Th2Zn3Sb3N2 (space group Imm2) | r²SCAN | average volume per atom 23 Å³/atom
MgAgAs-type HfNiSn | r²SCAN | calculated electronic band gap 0.5 eV; vs lab value: band gap 0.49 eV (roughly, above 200 K, from the activation of conduction, on a single crystal)
AcAlSi(011) surface (space group Imma, #74) | r²SCAN | E_vac − E_F 2.3 eV
Cd2Cs2O3 (space group P21/m, #11) | HSE06 | calculated smallest direct band-gap energy E_g,dir 2.33 eV
tetragonal ClOY | r²SCAN | magnetic moment per atom 0.0 Bohr magnetons per atom
Al3C3Nd (space group P63/mmc, #194) | r²SCAN | ΔE_f -0.3 eV/atom
VN electrode on 2.1-nm-thick HfO2 and 0.7-nm-thick SiO2 with 2 aluminum atom(s) in the capping plane, 3 oxygen-plane and 4 contact-plane sites unoccupied, and 1 oxygen atom(s) in the second plane | Our DFT code (PBE) | Vth 0.392 V | log10 of the gate leakage J_leak -5.75 A/cm² | channel charge Q_ch/q 4.26 10¹²/cm² | effective workfunction 4.60 eV | work of separation per unit area 5.92 J m⁻²
Ru: the Ru(0001) surface with 1 C, 1 Ru and 3 H added, structure 7003ca | Our DFT code (PBEsol) | E − E_initial -0.06 eV
Si: silicon with 2 B and 1 F added, and 1 Si removed, in charge state −1, structure 96be7a | Our DFT code (PBEsol) | E − E_initial -1.49 eV
GaSb with Zn impurities at 10^18.8 cm⁻³, grown at 400 °C under conditions corresponding to 0.6 on a scale from anion-poor (0) to anion-rich (1) | HSE (33% exact exchange) defect energies in mass action (remark: an upper limit) | log10 of the compensating charge density in cm⁻³ 12
Al2B2BaO7 (space group R32, #155) | HSE06 | calculated smallest direct band-gap energy E_g,dir 6.45 eV; vs lab value: optical gap 6.19 eV
Ca2N4Zr3 (space group R-3m, #166) | r²SCAN | density 5.10 g/cm³ | cohesive energy E_c 6.10 eV/atom | D(E_F) 0.35 per eV per atom
Heusler Au2InTh | PBE | magnetic moment per atom 0.0 Bohr magnetons per atom
HO–Si–O–Si(O)(O)–OCH3 surface dimer under +0.5% strain | PBE | strain plus steric repulsion energy -0.08 eV per dimer | ionization potential (IP) 4.15 eV
BaCuSi (space group P213, #198) | r²SCAN | average volume per atom 24 Å³/atom
BPbRh3 (space group Pm-3m, #221), compare: mixture | LDA | LDA equilibrium volume 13.85 Å³/atom | LDA formation energy -0.183 eV/atom
CaSiSe3 (space group P-1) | r²SCAN | average volume per atom 30 Å³/atom
Cu-covered Ru(0001) strained by −1% at a temperature of 150 °C and a pressure of 100 Pa | Our DFT code (PBE) (remark: counted from water less hydrogen) | energy of oxygen in the adsorbed state 0.70 eV
SnSe with Na impurities at 10^18.65 cm⁻³, grown at 400 °C under conditions corresponding to 1 on a scale from anion-poor (0) to anion-rich (1) | Our DFT code (r²SCAN) | log₁₀(p/cm⁻³) 19.74 | acceptor energy level 0.00104 eV | log10 of the compensating charge density in cm⁻³ 12.32 | solid solubility as log10(atoms/cm³) 20.18 | thermodynamic supersaturation -0.300 eV
O2Po(210) surface (space group Fm-3m, #225) | r²SCAN+rVV10 (remark: perhaps lowered by a distortion) | surface energy 0.8 J m⁻²
O7Sb2Sr2 (space group Imma, #74) | r²SCAN | average volume per atom 14 Å³/atom
AuRaSb(10-12) surface (space group P63/mmc, #194) | r²SCAN+rVV10 | surface energy 0.7 J m⁻²
Ca5Si3 (space group I4/mcm, #140) | r²SCAN | ΔE_f -0.6 eV/atom; vs lab value: formation enthalpy -442.4 kJ/mol (powder, 298 K, Knudsen effusion mass spectrometry and microbalance)
ZnTe with Li impurities at 10^19.5 cm⁻³, grown at 1000 °C under conditions corresponding to 1 on a scale from anion-poor (0) to anion-rich (1) | Our DFT code (r²SCAN) | log₁₀(p/cm⁻³) 19.68 | acceptor energy level 0.0447 eV | thermodynamic supersaturation -0.520 eV
Ag2In3PdY3 (space group P-62m, #189) | r²SCAN | ΔE_f -0.6 eV/atom
BaPPd (space group P63/mmc, #194) | r²SCAN | ΔE_f -1.1 eV/atom
La3CuO5 (space group R3m) | r²SCAN | calculated smallest direct band-gap energy E_g,dir 2.88 eV
Cu on Rh(100), at 350 K and 0.1 ML/s | VASP (PBE) | terrace diffusion barrier E_d 0.561 eV | step-edge descent barrier 0.402 eV | log₁₀ of the surface density of islands in 1/cm² 12.68 | exposed seed fraction at a nominal coverage of 1 ML 7.47 % | fraction of atoms that exchange places with seed atoms 0.0 %
C4ClLa3 (space group Immm, #71) | r²SCAN+rVV10 | ΔE_f -0.8 eV/atom
GeI2(001) surface (space group Pmmn, #59) | r²SCAN+D4 | ionisation energy 6.0 eV
Si(O)(O)–O–Si dimer capped with Cl (left) and CH3 (right) at a strain of +1% | PBE | strain plus steric repulsion energy 0.79 eV per dimer
F4LiO2Re (space group P-421m, #113) | HSE06+D3 | average volume per atom 12 Å³/atom